Computed values

* ordered Cd0.625Hg0.25Zn0.125S in Cm, neutral Cd-site vacancy (VCd) (site 3 of 5), 48-atom host supercell: HSE06 hybrid DFT calculated largest energy gap near the Fermi level 1.563 eV, calculated E_LUMO − E_HOMO 0.000 eV, largest atomic spin magnetic moment 0.309 μ_B
* KNa4I5 in Immm: HSE06 hybrid DFT calculated largest energy gap near the Fermi level 4.577 eV, calculated E_LUMO − E_HOMO 4.577 eV
* HgPb2Br4 in C2/m, neutral Br antisite on the Hg site (BrHg), 35-atom host supercell: HSE06 hybrid DFT calculated largest energy gap near the Fermi level 2.534 eV, calculated E_LUMO − E_HOMO 0.000 eV
* Ag2HgO4 in I41/a: DSH calculated largest energy gap near the Fermi level 2.299 eV, calculated E_LUMO − E_HOMO 2.299 eV
* HfVO4 in P2/c, neutral O vacancy (4-fold site), 24-atom cell: HSE06 hybrid DFT (remark: doubtful) calculated largest energy gap near the Fermi level 0.911 eV
* MgHg3ZnTe5 in Cm, neutral Hg vacancy (site 1 of 3), 30-atom cell: HSE06 hybrid DFT calculated largest energy gap near the Fermi level 0.768 eV, calculated E_LUMO − E_HOMO 0.000 eV
* Ba3Mn3Zn3Se8S in C2/m, two solute atoms near each other: DFT-LDA (remark: not the ground state) calculated largest energy gap near the Fermi level 0.585 eV, calculated E_LUMO − E_HOMO 0.585 eV
* CuCNS in P6_3mc, Hg-for-Cu substitution (HgCu), site fraction 1/8: HSE06 hybrid DFT (remark: doubtful) calculated largest energy gap near the Fermi level 1.020 eV, total spin magnetic moment of the cell 0.500 μ_B, largest atomic spin magnetic moment 0.167 μ_B; vs experiment: undoped CuCNS (P63mc): band gap = 3.6 eV
* Mg2Cd5S5Se2 in Cm, neutral Mg-site vacancy (VMg) (next to 3 S and 1 Se), 28-atom host supercell: GGA-PBEsol (remark: doubtful: it relaxed to a cell whose proportions differ from the given one's by over 8%) calculated largest energy gap near the Fermi level 1.258 eV, calculated E_LUMO − E_HOMO 0.000 eV
* orthorhombic perovskite lanthanum gallate: HISS calculated largest energy gap near the Fermi level 6.566 eV, calculated E_LUMO − E_HOMO 6.566 eV; vs experiment: band gap = 4.4 eV
* argyrodite Li6PO5Cl, neutral Li-site vacancy (VLi), 52-atom host supercell: r2SCAN meta-GGA calculated largest energy gap near the Fermi level 5.654 eV, calculated E_LUMO − E_HOMO 0.556 eV
* SiO2 (silica) in P1, S-for-O substitution (SO) (site 8 of 8), site fraction 1/40: HSE06 hybrid DFT calculated largest energy gap near the Fermi level 6.274 eV, calculated E_LUMO − E_HOMO 6.274 eV; vs experiment: undoped SiO2 (phase not stated): band gap = 9.0 eV (indirect)
* Bi2Ge3O9 in P6_3/m: r²SCAN+rVV10 calculated largest energy gap near the Fermi level 3.640 eV, calculated E_LUMO − E_HOMO 3.640 eV
* K2LaO6At in Fm-3m, I-for-At substitution (IAt), site fraction 1/4: HSE12 (remark: doubtful) calculated largest energy gap near the Fermi level 2.817 eV
* Sr3YRhO6 in R-3c, Eu-for-Y substitution (EuY), site fraction 1/4: GGA-PBEsol calculated largest energy gap near the Fermi level 1.710 eV, calculated E_LUMO − E_HOMO 0.093 eV
* La2C2N4O in C2/c: GGA-PBEsol calculated largest energy gap near the Fermi level 3.205 eV, calculated E_LUMO − E_HOMO 3.205 eV